Simulation summary

DFT (PBEsol) gives Bi2O2Se in I4/mmm (-1.5% uniaxial strain along [001]) a mean atomic volume of 18.6 Å^3/atom. Experiment gives unstrained Bi2O2Se (I4/mmm) a volume of 18.49 Å³/atom (diffraction).

PBE+D3(BJ) predicts that PbZnTe2 in P-6m2 has a computed VBM–CBM gap of 0.32 eV.

DFT (LDA) predicts that Ba3O5Ti in I4/mcm, #140 has a cell length c of 11.72 Å, a calculated density of 6.036 g/cm³ and a mean NN distance of 2.190 Å.

GW (G0W0 from PBEsol) predicts that half-Heusler FeNbSb has a computed VBM–CBM gap of 0.36 eV. When it is measured, the band gap is 0.51 eV (at an unstated temperature, from high-temperature transport measurements).

DFT (PBEsol) predicts that Al2C4Nb3Ti3 in P3m1, #156 ((0001)-plane biaxial strain: +0.5%) has an a-axis length of 3.091 Å, a cell length c of 18.58 Å, a calculated density of 5.662 g/cm³, a mean NN distance of 2.255 Å, a shortest Nb–neighbor distance in the first coordination shell of 2.138 Å and a distance from niobium to the furthest atom in its first coordination sphere of 2.145 Å.

r2SCAN+rVV10 gives an atomically thin sheet of Se2W an electron effective mass of 0.32 m_0.

optB88-vdW predicts that Cl2Mn in C2/m, #12 has a maximum atom-resolved spin moment of 4.580 Bohr magnetons.

DFT (PBEsol) gives Al2AsGaN4 in P-42m, #111 a calculated density of 4.470 g/cm³, a mean NN distance of 1.943 Å, an a-axis length of 4.545 Å, a cell length c of 4.580 Å and an average distance from the As site to its 4 nearest neighbors of 2.111 Å.